{"compound": "C2 N2 Ni1 S2", "space_group": "C2/m, no. 12", "method": "r2SCANh", "largest single-site spin moment (m_max) [μ_B]": 1.574, "measured": "ordered moment = 1.75 μB (for Ni, 1.5 K, neutron powder diffraction)"}
{"compound": "Fe1 O3 Y1", "space_group": "R-3c, no. 167", "method": "DFT-r2SCAN", "largest single-site spin moment (m_max) [μ_B]": 4.070}
{"compound": "TiCu2", "space_group": "Fd-3m", "method": "DFT-r2SCAN", "remark": "doubtful: two programs disagree under PBEsol", "largest single-site spin moment (m_max) [μ_B]": 1.411}
{"compound": "F4 Mo1 N2", "space_group": "P-1, no. 2", "system": "under uniaxial strain of +1.6% in the [100] direction, other dimensions fixed", "method": "r2SCAN+rVV10", "largest single-site spin moment (m_max) [μ_B]": 1.198}
{"compound": "Gd1 O4 V1", "space_group": "P4/nbm, no. 125", "method": "optB86b-vdW+U", "largest single-site spin moment (m_max) [μ_B]": 6.842}
{"compound": "BaSr2NiO4", "space_group": "C2/c", "system": "at 2.5 GPa", "method": "SOGGA11", "largest single-site spin moment (m_max) [μ_B]": 1.278}
{"compound": "Tl2MnSnTe4", "space_group": "I-42m", "method": "TASK", "largest single-site spin moment (m_max) [μ_B]": 4.518}
{"compound": "Cu2 O6 Sn1 Ti1", "space_group": "Pmm2, no. 25", "method": "v2-sregTM", "remark": "not the ground state", "largest single-site spin moment (m_max) [μ_B]": 0.649}
{"compound": "CaMnSi2O6", "space_group": "R-3", "system": "-1% uniaxial strain along [11-20]", "method": "r2SCAN+rVV10", "largest single-site spin moment (m_max) [μ_B]": 4.418, "energy difference ΔE with respect to the unstrained lattice [meV per atom]": 0.449, "σ (uniaxial, tension positive) [GPa]": -1.146}
{"compound": "F4 Tl2 V1", "space_group": "I4/mmm, no. 139", "method": "DFT-HSE06", "largest single-site spin moment (m_max) [μ_B]": 2.427}
{"compound": "Ag1 Ga1 Mn2 Se4", "space_group": "I-42m, no. 121", "system": "keeping the AgCd2GaSe4 lattice", "method": "DFT-HSE06", "largest single-site spin moment (m_max) [μ_B]": 4.622}
{"compound": "Cr1 F6 Sb1", "space_group": "R-3, no. 148", "system": "shear strain of +1.5% between the [1-100] and [0001] directions", "method": "OFR2", "largest single-site spin moment (m_max) [μ_B]": 2.816}
{"compound": "Gd2 O7 Si2", "space_group": "C2/m, no. 12", "system": "(100) plane strained biaxially by -0.75%", "method": "DD-RSH-CAM", "largest single-site spin moment (m_max) [μ_B]": 6.979}
{"compound": "α-NaFeO2", "method": "DFT-r2SCAN", "remark": "not the ground state", "largest single-site spin moment (m_max) [μ_B]": 4.077, "measured": "NaFeO2 (β, Pna21): ordered moment = 4.2 μB (for Fe, 290 K)"}
{"compound": "Fe1 O4 Ta1", "space_group": "I-4m2, no. 119", "system": "(001) plane strained biaxially by -1.2%", "method": "PBEsol+U", "largest single-site spin moment (m_max) [μ_B]": 4.192, "measured": "unstrained Fe1 O4 Ta1 (P42/mnm): ordered moment = 2.96 μB (for Fe, 77 K)"}
{"compound": "VGaF6", "space_group": "R-3", "system": "+2.25% biaxial strain in the (0001) plane, other dimensions held", "method": "TM", "largest single-site spin moment (m_max) [μ_B]": 1.830, "energy difference ΔE with respect to the unstrained lattice [meV per atom]": 0.715, "average in-plane normal stress (+ tensile, − compressive) [GPa]": 1.637}